According to HSE06, AsHMgRa in P3m1, #156 (remark: without LO-TO splitting) has a highest Γ-point phonon frequency of 1018 1/cm.
At the PET-OMat-S (machine-learned potential) level, Ti4PSb3 in Cmmm (remark: without LO-TO splitting) shows a highest Γ-point phonon frequency of 425 1/cm.
According to r²SCAN+D3(BJ), HgMgSe3Zn in Cm, #8 has a ΔEf of -0.83 eV atom⁻¹.
At the AK13 level, Ca2O3Zn in P-3m1, #164 shows a relative permittivity εr (electronic contribution, averaged over directions) of 3.760, a polarization-averaged long-wavelength refractive index of 1.939 and a linear birefringence (e-ray index minus o-ray index) of -0.038.
According to PBEsol, Cu3PbSn2 in R32, #155 (with the lattice vectors of Ir3Sn2Pb) has a computed electronic band gap of 0.00 eV.
At the HSE06+D3(BJ) level, ordered AlTe0.5Se0.5 in R3m, #160 shows a computed electronic band gap of 1.72 eV.
According to HSE06, calcium difluoride in Fm-3m, #225 (+2.25% shear, axes [110] and [001]) (remark: without LO-TO splitting) has a highest Γ-point phonon frequency of 321 1/cm. Experiment gives unstrained CaF2 (fluorite, Fm-3m) a highest zone-centre phonon of 320 cm⁻¹ (Raman spectroscopy).
At the PET-OMAD-S (machine-learned potential) level, GeSi3WZr in P4mm, #99 shows a ΔEf of -0.39 eV atom⁻¹.
At the DD-r²SCANH level, ScGaAlN3 in Imm2 shows a computed electronic band gap of 3.20 eV.
According to LDA, In2GaP2As in I-4m2 (+1.5% biaxial strain in the (001) plane) has a computed electronic band gap of 0.42 eV.
At the r²SCAN level, Mg3ZnS2Te2 in Pmm2 (remark: without LO-TO splitting) shows a highest Γ-point phonon frequency of 342 1/cm.
According to HISS, MgPt2Sc3 in P4/mmm, #123 has a computed electronic band gap of 0.00 eV.
According to r²SCAN, BGa3P4 in Amm2, #38 has a cell length a of 3.692 angstrom, a lattice constant b of 7.399 angstrom, a unit cell dimension c of 10.53 angstrom, a volumetric mass density of 3.970 g/cm3 and a mean nearest-neighbour distance of 2.177 angstrom.
According to PBEsol, ordered Ba0.5Sr1.5Zn0.5Cd0.5 in Amm2, #38 has a polycrystalline longitudinal sound velocity of 2.916 km/s, a polycrystalline transverse sound velocity of 1.744 km/s and a θD from the mean sound velocity of 170.8 K.
According to rev-vdW-DF2, Au6CdAg in Cmmm has an electronic DOS in a window of about ±0.2 eV centered on the Fermi energy of 0.283 states/eV per atom.
According to PBEsol, GaLaYZn in F-43m, #216 has a compression modulus of 62 GPa.
At the HSE06 level, Al2Pd in Fm-3m, #225 (+6.75% shear, axes [110] and [001]) shows a lowest optical phonon frequency at Γ (imaginary shown as negative) of 223.9 1/cm.
At the r²SCAN level, Cl6NaRbTe in P312, #149 (uniaxial strain ε = -3.6% along [1-100]) shows a cell length a of 6.848 angstrom, a unit cell dimension c of 7.188 angstrom, a volumetric mass density of 2.487 g/cm3, a mean nearest-neighbour distance of 2.664 angstrom, a d_min(Na–first shell) of 2.769 angstrom and a maximum distance from Na to its first-shell neighbors of 2.792 angstrom.
According to HSE06+D3(BJ), 3R-niobium(IV) selenide has a lowest optical phonon frequency at Γ (imaginary shown as negative) of 146.2 1/cm.
At the r²SCAN level, alpha-ditantalum carbide (under biaxial strain of +1.6% in the (11-20) plane) shows a cell volume per atom of 14.1 Å^3/atom. In the lab, unstrained Ta2C (P-3m1) shows a volume of 13.77 Å³/atom (293 K, diffraction).
According to PBEsol, ordered Si0.5Ge0.25Sn0.25 in Fmm2, #42 (uniaxial strain ε = +1.5% along [001]) has a strain energy of 1.448 meV/atom and a stress along the uniaxial loading direction (positive for tension) of 1.294 GPa.
According to PBEsol, NiPRh in F-43m, #216 (with the lattice vectors of CuNiP) has an electronic DOS in a window of about ±0.2 eV centered on the Fermi energy of 0.496 states/eV per atom, an average vF of 4.675 10⁵ m/s and a largest on-site spin moment of 0.000 μ_B.
At the rev-vdW-DF2 level, Pt2W in Immm, #71 (under 8 GPa) shows a cell volume per atom of 14.9 Å^3/atom.
At the PBEsol+U level, Fr2MoOI5 in I4mm (-4.5% uniaxial strain along [110]) (remark: not the ground state) shows a largest on-site spin moment of 1.045 μ_B.
According to PBEsol, Fr2S2Se in Cmc21, #36 has a cell volume per atom of 35.0 Å^3/atom.
According to r²SCAN+rVV10, Co2NiSn4 in R-3m, #166 (with the lattice vectors of Co2AgSn4) has a computed electronic band gap of 0.00 eV.
According to r²SCAN, CaIn2O6Ti in R3, #146 (under 3 GPa) has a computed Eg^dir of 3.517 eV.
According to MACE-MPA-0 (machine-learned potential), strontium superoxide in C2/c, #15 (remark: doubtful: it relaxed to a cell whose proportions differ from the given one's by over 8%) has a cell volume per atom of 13.0 Å^3/atom.
According to HSE06, Ag2Ni3Zn in P4/mmm, #123 (remark: doubtful: it relaxed to a cell whose proportions differ from the given one's by over 8%) has a compression modulus of 136 GPa.
According to HSE06, Ge2Mo3Sn in P3m1, #156 has an electronic DOS in a window of about ±0.4 eV centered on the Fermi energy of 0.392 states/eV per atom, a spin polarization near the Fermi level of 5.18 % and a largest on-site spin moment of 2.847 μ_B.
According to rigid-ion Morse (force field), Al2O6SnZn in R3, #146 has a compression modulus of 205 GPa.
According to r²SCAN, CaLaP4Ru4 in Cmmm, #65 has a mean bond length at the La site for 16-fold coordination of 3.284 angstrom.